Computed values

Compound  Symmetry  System  experiment  Theory  Remark  Result
orthorhombic MgGeN₂  Pna2₁  substitutional vanadium impurity at the magnesium site, substituted fraction x = 1/8  MgGeN2 (Pna21): band gap = 4.28 eV (film, optical transmittance)  HSE06  -  computed largest E_g near the Fermi energy 1.598 eV; computed gap between the highest occupied and lowest unoccupied levels 1.458 eV; M_tot per cell 3 μB; largest on-site spin moment 2.261 μB
monoclinic Y₂O₃  C2/m  Au_{Y} (site 1 of 3), Au doping level: 8.33%  undoped Y2O3 (Ia-3): band gap = 5.6 eV (approximate value)  PBEsol  doubtful: the cells may differ in a second way, such as a distortion that only some of them made, so their differences needn't come from the stated change  computed largest E_g near the Fermi energy 1.860 eV; computed gap between the highest occupied and lowest unoccupied levels 1.860 eV